DFT results

1. GaAl2P3 [Cc], (010) surface, 11.7 Å film: optB88-vdW calculated energy band gap 1.25 eV
2. PbHfS3 [Pnma]: HSE calculated energy band gap 2.29 eV
3. Si$_2$N$_2$O [Cmc2$_1$, No. 36]: HSE calculated energy band gap 6.58 eV
4. (11-20) ordered Cd$_{0.2}$Zn$_{0.8}$S surface [R3m, No. 160], 7.7 Å thick layer: GGA-PBE calculated energy band gap 2.60 eV [measured: Cd0.2Zn0.8S (alloy, F-43m): band gap = 3.25 eV (film, 190 nm, optical absorption)]
5. CdBe$_5$O$_6$ [Cm, No. 8]: PBE+D3(BJ) calculated energy band gap 2.61 eV
6. (11-20) NiCoGeSi$_3$ surface [R3m, No. 160], 7.6 Å thick layer: GGA-PBEsol calculated energy band gap 0.00 eV
7. (11-20) ordered In$_{0.4}$Ga$_{0.2}$Al$_{0.4}$As surface [R3m, No. 160], 4.1 Å thick layer: LDA calculated energy band gap 1.72 eV
8. (001) rock salt YN surface, 4.9 Å thick layer: HSE06@PBE calculated energy band gap 1.81 eV [measured: bulk YN (Fm-3m): band gap = 1.5 eV]
9. (010) IrGe surface [Pnma, No. 62], 7.1 Å thick layer: LDA calculated energy band gap 0.00 eV [measured: bulk IrGe (Pnma): band gap = 0 eV (a metal, no gap)]
10. ZrGeO$_4$ [Cmmm, No. 65]: GGA-PBE calculated energy band gap 1.43 eV
11. (010) AlIn$_2$PSb$_2$ surface [Cm, No. 8], 8.8 Å thick layer: HSE calculated energy band gap 1.63 eV
12. ZnLiPTeSe$_3$ [P1, No. 1]: HSEsol calculated energy band gap 1.92 eV
13. zircon-type VTbO$_4$: HSE calculated energy band gap 3.49 eV
14. LiI [Fm-3m], (110) surface, 6.3 Å film: HSE06@PBE calculated energy band gap 4.10 eV [measured: bulk LiI (rock salt, Fm-3m): band gap = 6.1 eV (mostly low-temperature values)]
15. Ruddlesden-Popper Ba2PbO4 [I4/mmm]: LDA calculated energy band gap 1.36 eV [measured: band gap = 1.7 eV (tetragonal, powder)]
16. beta-GaS [P63/mmc], sheet, 1 layer: HSE06@PBE calculated energy band gap 3.33 eV [measured: GaS (2H hexagonal, P63/mmc): band gap = 2.7 eV (few layers, 5 layers, spectroscopic imaging ellipsometry)]